When GaSb (gallium antimonide) (space group P63/mmc) is calculated with DFT (PBE), the calculated E_gap is 0.0 eV. In experiments on GaSb (F-43m), the band gap is 0.8 eV (80 K, optical absorption edge). We ran HSE06@PBE on W4SeS7 (space group R3m) and found that its calculated E_gap is 1.4 eV.